We ran GGA-PBEsol on B1 lithium chloride (+0.8% [001] uniaxial strain) and found that its calculated bandgap energy is 6.33 eV. Experiment gives unstrained LiCl (rock salt, Fm-3m) a band gap of 9.4 eV (mostly low-temperature values). When ordered Sc0.25In0.25Al0.5N (P1) (P1 atomic arrangement with 56% mixed pairs) is calculated with HSE, the calculated bandgap energy is 3.32 eV. When SrCaSi (Pnma) is calculated with HSE06@PBE, the calculated bandgap energy is 0.87 eV. We ran GW (G0W0 from PBE) on PbSiC2 (P3m1) (-1.5% equibiaxial strain in (10-10), other strain components zero) and found that its calculated bandgap energy is 1.23 eV. We ran GGA-PBEsol on TaWMoP3 (P3m1) (+4.5% [0001] uniaxial strain) and found that its calculated bandgap energy is 0.00 eV. When vanadium monoxide (R-3m) (-0.5% [0001] uniaxial strain) is calculated with mBJ, the calculated bandgap energy is 2.33 eV. When SnSSe (P3m1) is calculated with PBE0, the calculated bandgap energy is 1.55 eV. Experimentally, SnSSe (alloy, P-3m1) has a band gap of 1.59 eV (nanostructure, diffuse reflectance). We ran HSEsol on YSc6InN8 (C2/m) and found that its calculated bandgap energy is 1.38 eV. When LaLuAl2O6 (I-42m) is calculated with HSE06@PBE, the calculated bandgap energy is 5.58 eV. When wurtzite magnesium telluride (P63mc) (relaxed from Cmc2_1) is calculated with GLLB-SC, the calculated bandgap energy is 4.43 eV. As measured, it has a band gap of 3.49 eV (β, wurtzite, direct). We ran PBE0@PBE on ordered Sn0.5Ge0.5Se0.25Te0.75 (Pm) (+1% equibiaxial strain in (001), other strain components zero) and found that its calculated bandgap energy is 1.49 eV. We ran MS2 on RbNbN2 (R-3m) and found that its calculated bandgap energy is 1.05 eV. When ordered Cs0.5Rb0.5CdF3 (Fm-3m) (+2% [111] uniaxial strain) is calculated with HSE06@PBE, the calculated bandgap energy is 5.08 eV. When a free-standing 2D crystal of NaGaSSe is calculated with HSE, the calculated bandgap energy is 0.00 eV. When ZrAu2 (I4/mmm) is calculated with rSCAN, the calculated bandgap energy is 0.00 eV. We ran RPBE on Co3PdMn2 (P3m1) ([0001], [11-20] shear strain component = +6.75%) and found that its calculated bandgap energy is 0.00 eV.